- Ni2Ge3O8 [C2/m]: hybrid DFT (HSE06) mean Ni–neighbor distance (5 nearest neighbors) 2.046 Å
- GaSiCN [P3m1]: DFT (PBEsol) static relative permittivity 10.4
- KMg2Cd2P3 [R-3m, no. 166]: DFT (PBEsol) (remark: doubtful) electron effective mass m* 0.09 mₑ
- Si3Ge7 [R3m, no. 160]: DFT (PBEsol) calculated min. direct gap 0.391 eV
- MgB2GeN4 [I-42m, no. 121], uniaxially strained by +1.2% along [100]: DFT (r2SCAN) wavenumber of the lowest-lying optical phonon at the Brillouin zone centre (negative if imaginary) 321.4 1/cm, average ε_∞ 5.022, direction-averaged n(0) 2.241
- Cs3AgMoWO8 [P3m1, no. 156]: DFT (PBEsol) (remark: doubtful) electron effective mass m* 4.35 mₑ
- TiRh5 [Cmmm, no. 65]: DFT (r2SCAN) theoretical density 11.20 g/cm^3, ⟨d_NN⟩ 2.681 Å, lattice parameter along the a axis 3.800 Å, lattice constant b 11.50 Å, c 3.816 Å, average Rh-site bond length (12 nearest neighbors) 2.700 Å
- KH2N [P21/m]: r²SCAN+D4 (remark: without LO-TO splitting) highest optical phonon frequency at Γ 3431 1/cm [experiment: highest zone-centre phonon = 3253 cm⁻¹ (powder, 295 K, ATR FT-IR)]